Computed values

According to PBE+D3(BJ), a 2D sheet of monoclinic BiSbTe3 (Cm) (2-layer) has an average nearest-neighbor distance of 3.036 Å, a vertical height h between the lowest and highest atoms of 17.63 Å and a mean interlayer distance of 10.11 Å.
According to optB88-vdW, hexagonal W3ZrS8 (P-6m2) has a D(E) averaged from about 0.4 eV below to about 0.4 eV above EF of 0.125 states/eV per atom.
According to PET-OMat-S (machine-learned potential), the (100) surface of Zn5S3Se2 (C2) (17.3 Å film) has an E_surf of 0.72 J/m2.
According to GGA-PBE, the (11-20) rhombohedral ordered InP0.4As0.6 surface (R3m) (thickness t = 8.6 Å) has an E_surf of 0.47 J/m2.
According to GGA-PBE, substitutional ruthenium in cubic Co (Fm-3m) (x_Ru = 3.7%) has a lattice parameter along the a axis of 3.540 Å, an average distance from the impurity site to the 12 nearest atoms of 2.535 Å and a relative change in volume per atom of 1.669 %.
At the GGA-PBEsol level, the (110) surface of Hf6C5 (C2/m) (14.0 Å film) shows an E_surf of 2.95 J/m2.
According to r²SCAN, cubic Zr3N4 (I-43d) has a VRH shear modulus G of 24.17 GPa, a modulus of elasticity (Hill average) of 68.17 GPa, a C11 of 138.3 GPa, a C12 of 120.7 GPa, a C44 of 46.18 GPa and a Poisson's ratio νH in the Hill approximation of 0.410. In the lab, Zr3N4 (Pnma) shows a Young's modulus of 171.5 GPa (film, mean of five paired hardness and modulus readings).
At the GGA-PBE level, copper incorporated on the magnesium sublattice (site 2 of 2) in orthorhombic Mg3FeB8 (Cmmm) (1 in every 6 substituted) shows a lattice parameter along the a axis of 6.722 Å, a lattice parameter b of 10.48 Å, a cell parameter along the c axis of 3.016 Å, an average distance from the impurity site to the 12 nearest atoms of 2.429 Å and a relative change in volume per atom of -0.950 %.
At the PBE0@PBE level, the (010) monoclinic GaAl3As3Sb surface (Cm) (thickness t = 6.1 Å) (remark: doubtful: the step to a band edge, which was taken from another method's bands, may not hold here) shows an E_vac − E_VBM of 5.83 eV.
According to GGA-PBEsol, the (11-20) surface of GeSi3C3Sn (R3m) (8.4 Å film) has an E_surf of 1.11 J/m2.
At the r2SCAN+D3(BJ) level, a 2D sheet of monoclinic ordered MoS1.5Se0.5 (C2/m) (1L) (remark: doubtful) shows an E_vac − E_VBM of 5.76 eV.
According to LDA, w-BN (P63mc) has a mean atomic volume of 5.8 A^3/atom. As measured, BN (F-43m) has a volume of 5.91 Å³/atom (diffraction).
At the SevenNet-0 (machine-learned potential) level, Ga4AlN5 (Imm2) shows an E_form of -0.71 eV per atom.
According to r²SCAN, a neutral germanium-site vacancy in ilmenite-type ZnGeO3 (40-site supercell) has a net spin magnetization integrated over the cell of 4 Bohr magnetons and a largest atomic spin magnetic moment of 0.465 Bohr magnetons.
According to GGA-PBEsol, hexagonal TiMo3N4 (P-6m2) has a D(E) averaged from about 0.4 eV below to about 0.4 eV above EF of 0.432 states/eV per atom.
At the r²SCAN level, triclinic ordered Mg0.25Zn0.75Cl2 (P1) shows a conduction-band effective mass of 0.47 m0.